{"compound": "CsNiPO4·6H2O", "space_group": "F-43m, #216", "method": "r2SCAN+U", "V/N [Å³ per atom]": 10.0}
{"compound": "Na2ScBr5", "space_group": "Cmcm", "method": "r2SCAN+rVV10", "V/N [Å³ per atom]": 31.8}
{"compound": "MoFe4Pt5", "space_group": "P4/mmm", "method": "DFT (r2SCAN)", "V/N [Å³ per atom]": 14.2}
{"compound": "MnNiRhGa", "space_group": "F-43m, #216", "method": "DFT (r2SCAN)", "V/N [Å³ per atom]": 13.0}
{"compound": "Au6GaGe2", "space_group": "C2/m, #12", "method": "DFT (r2SCAN)", "V/N [Å³ per atom]": 19.7}
{"compound": "Pd4CuInP", "space_group": "P4/mmm, #123", "method": "DFT (r2SCAN)", "V/N [Å³ per atom]": 15.2}
{"compound": "Ra2NdPtO6", "space_group": "Fm-3m", "method": "DFT (r2SCAN)", "V/N [Å³ per atom]": 15.9}
{"compound": "C2H18CdN2O12S2", "space_group": "P-1, #2", "experimental value": "volume = 9.09 Å³/atom (293 K, diffraction)", "method": "r2SCAN+rVV10", "V/N [Å³ per atom]": 8.8}
{"compound": "OsCd2H6", "space_group": "Fm-3m, #225", "method": "DFT (r2SCAN)", "V/N [Å³ per atom]": 9.2}
{"compound": "orthorhombic perovskite rubidium niobate", "experimental value": "volume = 13.63 Å³/atom (300 K, diffraction)", "method": "DFT (r2SCAN)", "V/N [Å³ per atom]": 13.8}
{"compound": "ZnGa3", "space_group": "Cmmm, #65", "method": "DFT (r2SCAN)", "V/N [Å³ per atom]": 16.9}
{"compound": "Na2HgMnBr6", "space_group": "R3, #146", "method": "r2SCAN+U+rVV10", "V/N [Å³ per atom]": 27.8}
{"compound": "Sc4Rh12P", "space_group": "Im-3m, #229", "method": "DFT (r2SCAN)", "V/N [Å³ per atom]": 15.0}
{"compound": "Pa6PS5", "space_group": "C2/m, #12", "method": "DFT (r2SCAN)", "V/N [Å³ per atom]": 21.1}
{"compound": "Tl2AuSbBr6", "space_group": "P1, #1", "method": "r2SCAN+rVV10", "V/N [Å³ per atom]": 32.9}
{"compound": "CoRh4Zn2Sn", "space_group": "P4/mmm, #123", "method": "DFT (r2SCAN)", "V/N [Å³ per atom]": 14.0}
{"compound": "NH4LaCl4", "space_group": "I41/a, #88", "method": "DFT (r2SCAN)", "V/N [Å³ per atom]": 17.9}
{"compound": "NaTl-type lithium aluminide", "method": "DFT (r2SCAN)", "V/N [Å³ per atom]": 15.9}
{"compound": "Sc2Rh2Ga3Al", "space_group": "Cm, #8", "method": "DFT (r2SCAN)", "V/N [Å³ per atom]": 16.6}
{"compound": "NaHBrCl", "space_group": "Cm, #8", "method": "r2SCAN+rVV10", "V/N [Å³ per atom]": 22.9}
{"compound": "SrNiPdIn5", "space_group": "Imm2, #44", "method": "DFT (r2SCAN)", "V/N [Å³ per atom]": 22.9}
{"compound": "CsTlGe2F6", "space_group": "C2/c, #15", "method": "DFT (r2SCAN)", "V/N [Å³ per atom]": 21.2}
{"compound": "HfCo4Pd", "space_group": "F-43m, #216", "method": "DFT (r2SCAN)", "V/N [Å³ per atom]": 13.0}
{"compound": "Ag2BiPuSe4", "space_group": "P2/m", "method": "DFT (r2SCAN)", "V/N [Å³ per atom]": 24.9}